Calculated properties

Q: What does r2SCAN give for Tl3VO4 (thallium(I) orthovanadate) (Imm2, orthorhombic) (uniaxial [100] strain of -1.5%)?
A: The cell volume per atom is 19.6 Å^3/atom.

Q: What does vdW-DF give for zincblende magnesium telluride (uniaxial [110] strain of +1.2%)?
A: The cell volume per atom is 35.8 Å^3/atom.
In the lab, unstrained MgTe (P63mc) shows a volume of 33.00 Å³/atom (diffraction).

Task: estimate the PET-OMat-S (machine-learned potential) result for FePt (Pmma).
Answer: cell volume per atom 14.0 Å^3/atom
In experiments on FePt (P4/mmm), the volume is 13.70 Å³/atom (diffraction).

Task: estimate the PET-OMat-S (machine-learned potential) result for Na2Ga2OSe3 (C2, monoclinic) (uniaxial [010] strain of +1%).
Answer: cell volume per atom 23.3 Å^3/atom